Crystal  Space group  System  Theory  Remark  Result  measured
CdAg2Sn  Fm-3m  -  PET-MAD-S 1.6 (machine-learned potential)  -  lowest zone-center optical phonon frequency (negative if imaginary) 61.75 1/cm  -
tetragonal CeRhIn<sub>5</sub>  P4/mmm  -  DFT-PBE  -  spin polarisation of the electronic states near the Fermi level 48.40 %; largest local spin magnetic moment μ<sub>spin</sub> 0.695 μ_B  ordered moment = 0.59 μB (tetragonal HoCoGa5-type, single crystal, for Ce, neutron diffraction refinement)
monoclinic As<sub>4</sub>P<sub>3</sub>Cl<sub>3</sub>  Pc  under biaxial strain of +2.25% in the (001) plane, other dimensions fixed  HSE06@PBE  -  theoretical VBM–CBM gap 1.22 eV  -
monoclinic Pt<sub>2</sub>RuNiSi<sub>4</sub>  Pm  -  DFT (LDA)  -  net spin moment 0.00 μ_B/atom  -
hexagonal diamond Si  -  -  DFT-PBEsol  -  lattice parameter a 3.830 Å; unit-cell edge length c 6.330 Å; density ρ 2.319 g/cm^3; average nearest-neighbor distance 2.351 Å  a = 3.8, c = 6.28 Å (δ-Si, α-La type, decompressed from β-Si); Si (cubic, Fd-3m): density = 2300 kg/m³
alpha-WO<sub>3</sub>  P4/ncc  -  PET-MAD-S 1.6 (machine-learned potential)  -  V/N 13.6 A^3/atom  volume = 13.74 Å³/atom (diffraction)
trigonal MgZn<sub>2</sub>O<sub>3</sub>  P3m1  -  mBJ  -  theoretical VBM–CBM gap 3.01 eV  MgZn2O3 (alloy, P63mc): band gap = 3.99 eV (film, optical transmission)
Tl3AsS3  R3m  -2% biaxial strain in the (11-20) plane  GW (G0W0@PBE)  -  theoretical E<sub>g</sub>^dir 1.340 eV  -
hexagonal BaSrGe<sub>2</sub>S<sub>6</sub>  P-6m2  -  DFT-PBE  -  density ρ 3.964 g/cm^3; average nearest-neighbor distance 2.607 Å; lattice parameter a 6.737 Å; unit-cell edge length c 5.995 Å; average distance from the Ge site to its 6 nearest neighbors 2.417 Å  -
CuPt-ordered InP<sub>0.5</sub>As<sub>0.5</sub>  -  -  HSE03  -  theoretical VBM–CBM gap 0.68 eV  -
rhombohedral Pb<sub>2</sub>SnTiO<sub>6</sub>  R3m  [0001] axis strained uniaxially by +0.8%  DFT-PBE  -  theoretical VBM–CBM gap 2.51 eV  -
trigonal CdGe<sub>2</sub>Cl<sub>6</sub>  P-3m1  -  HSE06@PBE  -  theoretical VBM–CBM gap 3.53 eV  -
CeB6  Pm-3m  -  DFT (LDA)  -  net spin moment 0.09 μ_B/atom  -
cubic TaMnRuAl  F-43m  under biaxial strain of -1.5% in the (001) plane, other dimensions fixed  DFT-r2SCAN  -  DOS within ~0.2 eV of E<sub>F</sub> 0.708 states/eV per atom; Fermi velocity averaged over the Fermi surface 2.386 10⁵ m/s; spin polarisation of the electronic states near the Fermi level -94.41 %; largest local spin magnetic moment μ<sub>spin</sub> 1.069 μ_B  -
delafossite CuTaN<sub>2</sub>  R-3m  under biaxial strain of +1.6% in the (10-10) plane, other dimensions fixed  DFT-r2SCAN  doubtful  m<sub>e</sub>* 0.38 m_0  -
monoclinic GeSi<sub>2</sub>O<sub>6</sub>  C2  [010], [100] shear strain component = +1.5%  AM05  doubtful: it includes the strain energy of another functional's geometry  strain energy E<sub>s</sub> 0.246 meV atom⁻¹  -